Calculated properties

When Mo₃Ta₂Ti (space group Cmm2) is calculated with r2SCAN+SOC, the atomic volume is 17 Å³ per atom.

We ran PET-OMat-S (machine-learned potential) on SnGe₂C (space group R3m) and found that its atomic volume is 20 Å³ per atom.

When Sc₂O₂S (space group P-3m1) (-3% [0001] uniaxial strain) is calculated with DFT-PBEsol, the atomic volume is 13 Å³ per atom. When unstrained Sc2O2S (P63/mmc) is measured, the volume is 13.43 Å³/atom (diffraction).

When Mg₂CaSb₂ (space group P-3m1) (+1.5% [11-20] uniaxial strain) is calculated with SG4, the atomic volume is 28 Å³ per atom. Experimentally, unstrained Mg2CaSb2 (P-3m1) has a volume of 28.51 Å³/atom (diffraction).

When Cu₂AuAg₂ (space group Cm) is calculated with PET-OMAD-S (machine-learned potential), the atomic volume is 15 Å³ per atom.

When CaDyIr2Al (space group C2) is calculated with DFT-PBEsol, the atomic volume is 20 Å³ per atom.

We ran DFT (r2SCAN) on Al₅P₂As₃ (space group I-4m2) and found that its atomic volume is 22 Å³ per atom.

When TaAlSr₂O₆ (space group P4/mmm) is calculated with DFT-PBEsol, the atomic volume is 12 Å³ per atom.

When Ba₄Ge₃O₁₀ (space group I4/mmm) is calculated with DFT (r2SCAN), the atomic volume is 13 Å³ per atom.

When GaTiSi (space group Cmcm) (at a pressure of 12 GPa) is calculated with hybrid DFT (HSE06), the atomic volume is 14 Å³ per atom.

When Ga₂IrSc (space group Cmcm) (at a pressure of 1.5 GPa) is calculated with DFT-PBEsol, the atomic volume is 16 Å³ per atom.

We ran BEEF-vdW on GaAuYMg (space group F-43m) and found that its atomic volume is 21 Å³ per atom.

We ran DFT (r2SCAN) on CsScS2O8 (space group P-3m1) and found that its atomic volume is 17 Å³ per atom.

We ran r2SCAN+D3(BJ) on CaSeS (space group Cmcm) and found that its atomic volume is 25 Å³ per atom.

We ran DFT (r2SCAN) on Nb₃C₂P (space group P6₃/mmc) and found that its atomic volume is 13 Å³ per atom.

When LuGa2Ge2 (space group I4/mmm) is calculated with PET-OMAD-S (machine-learned potential), the atomic volume is 20 Å³ per atom.

We ran hybrid DFT (HSE06) on CuFr₂Br₅ (space group P4/mmm) (remark: doubtful: it relaxed to a cell whose proportions differ from the given one's by over 8%) and found that its atomic volume is 41 Å³ per atom.

We ran PET-MAD-S 1.6 (machine-learned potential) on AlIn₆As₆Sb (space group R3m) and found that its atomic volume is 28 Å³ per atom.

When Nb3In (space group P63/mmc) is calculated with DFT-PBEsol, the atomic volume is 18 Å³ per atom. When Nb3In (Pm-3n) is measured, the volume is 18.64 Å³/atom (diffraction).

When SnS₂ (space group P4₂/nmc) is calculated with DFT (LDA), the atomic volume is 24 Å³ per atom.

We ran DFT-PBEsol on CuV₇ (space group Im-3m) and found that its atomic volume is 13 Å³ per atom.

We ran BEEF-vdW on CuCa₂O₃ (space group Immm) and found that its atomic volume is 13 Å³ per atom. In the lab, it shows a volume of 12.56 Å³/atom (diffraction).

We ran DFT-PBEsol on Rh₂SrB₂N (space group I4/mmm) (at a pressure of 5 GPa) and found that its atomic volume is 12 Å³ per atom.

When V₂Zn₃O₈ (space group P-1) is calculated with CHGNet 0.3.0 (machine-learned potential), the atomic volume is 13 Å³ per atom.